First-principles data

Crystal	Space group	Case	Method	Remark	Result	experiment
Ti2Mg6ScLiC	P3m1, no. 156	-	DFT-r2SCAN	-	calculated E_g 0.0 eV	-
Cs2Ge2Te5	P213	-	r2SCAN+rVV10	-	shear modulus of elasticity 4 GPa; modulus of elasticity 11 GPa	-
ceria (CeO2)	Fm-3m, no. 225	temperature: 300	DFT-HSE06	-	BTE-calculated κ_latt in the direction of easiest heat flow at 300 K (DFT-HSE06) 13.37 W m⁻¹ K⁻¹; directionally averaged lattice thermal conductivity κ_L of the isotopically pure crystal at 300 K from the HSE06 phonon BTE 13.38 W m⁻¹ K⁻¹; four-phonon scattering fraction for heat-carrying phonons at 300 K (BTE, HSE06) 5.2 %; phonon mean free path at 50% cumulative lattice thermal conductivity at 300 K (BTE, HSE06) 7.3 nm; 300 K lattice thermal conductivity (LTC) along a from the Peierls–Boltzmann equation using HSE06 13.37 W m⁻¹ K⁻¹; κ_ph,b (300 K, HSE06 BTE) 13.37 W m⁻¹ K⁻¹	thermal conductivity 12 W/(m K) (fluorite)
MoBO3	R-3c, no. 167	temperature: 300	Boltzmann equation in the hybrid HSE06	-	average phonon broadening relative to mode frequency at 300 K from the BTE with the HSE06 hybrid functional 0.61 %; coherence fraction κ_C/κ_L at 300 K (HSE06, BTE) 0.87 %	-
columbite-type NiV2O6	Pbcn	-	r2SCAN+U	-	shear modulus of elasticity 75 GPa; modulus of elasticity 196 GPa	-
LaIr3B2 (lanthanum iridium boride)	P6/mmm, no. 191	-	DFT-r2SCAN	-	net spin moment 0.0 μB/atom	-
CaSn4Te5 (calcium tin telluride)	P4/mmm, no. 123	(112)-oriented surface	r2SCAN+rVV10	-	specific surface energy 0.6 J/m²	-
Al3BS6	P21, no. 4	-	DFT-HSE06	-	calculated minimum vertical gap between the valence and conduction bands 3.84 eV	-
SmNiC2 (samarium nickel carbide)	Amm2, no. 38	-	DFT-PBEsol	-	resistivity ρ at 300 K 66 μΩ cm	-
Fe2Ti2Ba2As4O	I4/mmm, no. 139	-	r2SCAN, from the optical spectrum	-	Drude plasma frequency 2.07 eV	plasma energy 2.68 eV (single crystal, in the basal plane, 300 K, Reflectance)
HfTaC2 (hafnium tantalum carbide)	P4/mmm, no. 123	(110)-oriented surface	DFT-r2SCAN	-	work function 3.4 eV	-
Na6Ni3Si34	R-3m	-	DFT-r2SCAN	metallic, and in good metals electrons carry most of the heat	average sound velocity v_m 5.26 km s⁻¹; maximum sound velocity over all directions 8.09 km s⁻¹; slowest speed of sound in any crystal direction 4.66 km s⁻¹; acoustic impedance Z (polycrystal) 21.3 MRayl; Cahill–Watson–Pohl κ_L,min at T = 300 K 1.12 W m⁻¹ K⁻¹	-
CdSb2Se2S2	R-3m, no. 166	-	r2SCAN+D4	-	calculated density 5.57 g/cc; formation energy with respect to competing phases 34 meV per atom	-
Cu2InMoO4 (copper indium molybdenum oxide)	R-3m, no. 166	-	r2SCAN+U	-	calculated E_g 0.9 eV	-
Cu5Te4	Amm2	-	DFT-r2SCAN	-	√⟨v_F²⟩ 5.63 10⁵ m/s; ħω_p,a 4.61 eV; plasma frequency for light polarized along b 4.34 eV; Drude plasma frequency for E ∥ c 2.77 eV	-
AgIn5Te8 (silver indium telluride)	P-42m, no. 111	-	derived from AMSET without the carriers' screening of phonons (r2SCAN's bands fitted to HSE06's, with spin-orbit coupling), and from the phonons' Boltzmann equation (r2SCAN+rVV10)	-	peak p-type ZT at 600 K with the lattice thermal conductivity scaled from 300 K 0.41	-
MgFe2PdO6 (magnesium iron palladium oxide)	R3, no. 146	-	r2SCAN+U	-	calculated E_g 1.4 eV	-
YMgAu4 intermetallic	F-43m, no. 216	-	DFT-r2SCAN	-	shear modulus of elasticity 28 GPa; modulus of elasticity 77 GPa	-
AlYCa3GeTe2O14	C2/m, no. 12	-	DFT-HSE06	-	calculated minimum vertical gap between the valence and conduction bands 4.00 eV; calculated density 5.11 g/cc; formation energy with respect to competing phases 51 meV per atom	-
chalcopyrite BeSiAs2	I-42d, no. 122	temperature: 300, mass of: Si, mass: 72.6	Boltzmann equation in r2SCAN, with Si's mass set to 72.6	-	relative coherence contribution to the lattice thermal conductivity at 300 K (BTE, r2SCAN, one element's mass changed) 0.29 %; 4-phonon to total scattering rate ratio τ_4ph⁻¹/τ_tot⁻¹ for heat-carrying modes with one element's mass rescaled (phonon BTE, r2SCAN, 300 K) 5.7 %; mean free path above which phonons carry half of the heat at 300 K (Boltzmann transport equation, r²SCAN, altered mass for one element) 494.3 nm; BTE-calculated LTC along the a axis at 300 K using r2SCAN with one element assigned a different mass 59.10 W m⁻¹ K⁻¹; κ_L along b at 300 K (r2SCAN, phonon BTE, modified mass for one element) 59.10 W m⁻¹ K⁻¹; c-axis lattice thermal conductivity at 300 K from the Boltzmann transport equation in r2SCAN with the atomic mass of one element altered 57.51 W m⁻¹ K⁻¹	-
BeSiS3	C2221, no. 20	-	r2SCAN+rVV10	-	calculated density 2.47 g/cc; formation energy with respect to competing phases 38 meV per atom; cohesive energy of the solid 4.50 eV per atom	-
ordered BeTe0.8Se0.2	I-4m2, no. 119	temperature: 300	r2SCAN+rVV10	-	r2SCAN BTE lattice thermal conductivity along c at 300 K 27.42 W m⁻¹ K⁻¹	-
Ca3AlO (calcium aluminum oxide)	Pm-3m, no. 221	-	DFT-r2SCAN	-	shear modulus of elasticity 32 GPa; modulus of elasticity 80 GPa	-
MnFe intermetallic	P4/mmm, no. 123	-	DFT-r2SCAN	-	V/N 13 Å³ per atom	-
Tl2BaSnTe4 (thallium barium tin telluride)	I-42m, no. 121	-	r2SCAN+rVV10	-	net spin moment 0.0 μB/atom	-
CaYIr4 intermetallic	F-43m, no. 216	spin-orbit: if heavy	Eliashberg theory (on r2SCAN's linear response, with PBEsol's spin-orbit correction)	-	intrinsic coherence length ξ_0 (r²SCAN, SOC-corrected where applicable) 13 nm; superconducting gap variation across the Fermi surface (r2SCAN, SOC-corrected where applicable) 32 %; λ × mean-squared phonon energy from r2SCAN (SOC correction included, if any) 166 meV²	-
MoBO4	I41/amd, no. 141	-	r2SCAN+U	-	calculated density 5.33 g/cc; formation energy with respect to competing phases 40 meV per atom	-
Ga2Al3P3Se3	Pmc21	(210) surface	DFT-r2SCAN	perhaps lowered by a distortion	specific surface energy 0.6 J/m²	-
chalcopyrite AlCuS2	-	wavelength: 355, thickness: 2000, diameter: 80, bias: 5, gap: HSE06, bands: semilocal	a photodiode's simulation (drift-diffusion, with HSE06's gap and AMSET on r2SCAN's bands)	-	photodiode f_3dB 8.63 GHz; QE at 355 nm 99 %; product of 3 dB bandwidth and QE 8.52 GHz; saturation current density J_sat 771.5 A/cm²	-
YTc5Si (yttrium technetium silicide)	Amm2, no. 38	-	DFT-r2SCAN	-	calculated E_g 0.0 eV	-
Al2Ga4P4S3(010) slab	Pmn21, no. 31	-	DFT-r2SCAN	-	E_vac − E_VBM 6.5 eV	-
γ-Sb2O3	-	-	DFT-r2SCAN	-	net spin moment 0.0 μB/atom	-